Calculated properties

Compound	Space group	System	Functional	Remark	Cell volume per atom [Å³/atom]	experimental value
SnVF$_{5}$ (tin vanadium fluoride)	Immm	treated as non-magnetic	DFT (r2SCAN)	-	16	-
GdVO$_{4}$ (gadolinium orthovanadate)	I4$_{1}$/amd	under biaxial strain of -0.75% in the (100) plane	DFT (PBEsol)	-	13	unstrained GdVO4 (I41/amd): volume 13.86 Å³/atom (293 K, diffraction)
LiAg$_{3}$HfTe$_{4}$ (lithium silver hafnium telluride)	P$\bar{4}$3m	-	DFT (PBEsol)	-	29	-
CS$_{2}$ (carbon bisulfide)	Cmce	-	DFT-LDA	doubtful: it relaxed to a cell whose proportions differ from the given one's by over 8%	21	-
Al$_{2}$Ga$_{3}$P$_{4}$Sb	Imm2	-	DFT (PBEsol)	-	22	-
Sc4TiMnNi6	P-3m1, no. 164	-	PET-OMat-S (machine-learned potential)	-	15	-
La4RhAu2In	R-3m	at 4.5 GPa	PET-MAD-S 1.6 (machine-learned potential)	-	25	-
Sr$_{3}$Ga$_{2}$O$_{6}$ (strontium gallium oxide)	R$\bar{3}$c	-	DFT (r2SCAN)	-	16	-
La$_{2}$YbO$_{4}$I	P4/mmm	-	DFT (PBEsol)	-	19	-
Yb-Pd-Pt compound YbPd$_{2}$Pt	P4/mmm	under biaxial strain of -0.8% in the (001) plane	r2SCAN+D3(BJ)-ATM	-	17	-
CuLuSSe	C2/m	-	hybrid DFT (HSE06)	-	22	-
C$_{12}$H$_{10}$CuN$_{12}$	P$\bar{1}$	under biaxial strain of -0.75% in the (001) plane	rVV10	-	10	unstrained C12H10CuN12 (P-1): volume 10.92 Å³/atom (293 K, diffraction)
Nb-Ag compound NbAg$_{3}$	P4/nmm	-	PET-OMat-S (machine-learned potential)	-	18	-
Ta-Fe-Ga compound TaFe$_{6}$Ga	P4/mmm	-	DFT (PBEsol)	-	12	-
Sn3HfSSe7	Cm	-0.5% uniaxial strain along [010]	r2SCAN+rVV10	-	26	-
Ta$_{4}$MoS$_{10}$ (tantalum molybdenum sulfide)	R3m	-	rVV10	-	20	-
NaBaCoH$_{6}$ (sodium barium cobalt hydride)	F$\bar{4}$3m	-	r2SCAN-L	-	12	-
Zn$_{2}$MnBa$_{2}$As$_{2}$O$_{2}$	I4/mmm	collinear AFM, moments changing sign from one (101) plane to the next	DFT (PBEsol)	-	19	-
SrGeBr$_{6}$	Fm$\bar{3}$m	-	hybrid DFT (HSE06)	-	42	-
Hf$_{3}$Zr$_{2}$VN$_{6}$ (hafnium zirconium vanadium nitride)	P3m1	under biaxial strain of +2% in the (0001) plane	hybrid DFT (HSE06)	-	12	-
Bi$_{3}$Se$_{2}$S$_{2}$	C2/m	-	PET-OMat-S (machine-learned potential)	-	31	-
TaSr$_{2}$NO$_{3}$	Immm	under biaxial strain of -1.5% in the (001) plane	N12	-	14	-
Y$_{4}$GeBiSe$_{2}$	Imma	at p = 1 GPa	PET-OMat-S (machine-learned potential)	-	26	-
Hg$_{5}$Se$_{4}$Te	Immm	-	DFT (r2SCAN)	-	25	-